Calculated properties

| Formula | Space group | Case | Functional | Remark | Result | experiment |
|---|---|---|---|---|---|---|
| CdZrF6 | P-31c | -1.5% biaxial strain in the (0001) plane | PET-MAD-S 1.6 (machine-learned potential) | - | volume 15.3 Å³ per atom | - |
| Ti2Tl2O7 | C2/m, monoclinic | on the lattice of In2Ti2O7 | HSE06+BSE | - | refractive index at 589 nm with excitons 2.305 | - |
| LiCoBa2N | P4/mmm, tetragonal | - | PET-OMat-S (machine-learned potential) | - | energy of formation -0.21 eV per atom | - |
| Zn2Ta3Zr | Fmm2, orthorhombic | - | PET-OMAD-S (machine-learned potential) | without LO-TO splitting | top optical phonon 278 cm⁻¹ | - |
| bismuth oxysulfide (Bi2O2S) | Pnnm, orthorhombic | +1.5% biaxial strain in the (100) plane | HSE | - | lattice constant a 3.865 Å; lattice constant b 12.10 Å; lattice constant c 3.894 Å; density 8.790 g/cm³; mean distance to the nearest neighbour 2.362 Å; shortest distance from O to its first shell of neighbours 2.199 Å | Bi2O2S (Pnnm): a = 3.874 Å (X-ray diffraction, on the paper's own axes) |
| Fe3Pb4O8Cl | P4/mmm, tetragonal | at 3 GPa | BEEF-vdW | - | density of states within about 0.4 eV of the Fermi level 0.407 states/eV per atom; spin polarisation near the Fermi level -64.96 %; largest spin moment on one atom 3.634 μB | Fe3Pb4O8Cl (P4/mmm): ordered moment = 3.94 μB (for Fe, at 10 K, by neutron diffraction, on a powder) |
| Ni2Cu4Pt | P-1, triclinic | - | HSE | - | energy of formation 0.00 eV per atom | - |
| ScCa2SbO6 | Fm-3m, cubic | - | GGA-PBEsol | - | volume 12.6 Å³ per atom | - |
| Al3AuNb2 | R-3m, rhombohedral | - | MACE-MPA-0 (machine-learned potential) | - | energy of formation -0.41 eV per atom | - |
| ZrP2O6H2 | P-3m1, trigonal | +1.6% biaxial strain in the (0001) plane | PET-OMat-S+D3(BJ) (machine-learned potential) | - | volume 12.5 Å³ per atom | unstrained ZrP2O6H2 (P-3m1): volume = 12.89 Å³/atom (diffraction) |
| ordered TiTa0.5Nb0.5Co6 | P4/mmm, tetragonal | - | HSE12 | - | computed band gap 0.00 eV | - |
| Ga4In3SbAs6 | Cm, monoclinic | +1% biaxial strain in the (001) plane | r²SCAN | - | lattice constant a 18.51 Å; lattice constant b 4.219 Å; lattice constant c 10.20 Å; density 5.385 g/cm³; mean distance to the nearest neighbour 2.522 Å; shortest distance from Ga to its first shell of neighbours 2.458 Å | - |
| Nb6MoRu | I4/mmm | - | GGA-PBEsol | - | energy of formation -0.15 eV per atom | - |
| ordered Ga0.75Al0.25Sb0.25As0.75 | P3m1, trigonal | - | BEEF-vdW | - | elastic constant C44 28.61 GPa; Poisson's ratio (Hill average) 0.238; Vickers hardness (empirical estimate) 5.220 GPa; longitudinal speed of sound in a polycrystal 4.614 km/s; transverse speed of sound in a polycrystal 2.705 km/s; elastic Debye temperature 302.9 K | - |
| CoFe3Mn | I4mm, tetragonal | - | TASK | - | density of states within about 0.2 eV of the Fermi level 0.676 states/eV per atom; spin polarisation near the Fermi level -59.83 %; largest spin moment on one atom 3.246 μB | - |
| C6H2Al2Cl2O4 | P-1, triclinic | - | BEEF-vdW | - | mean electron mass 2.03 electron masses | - |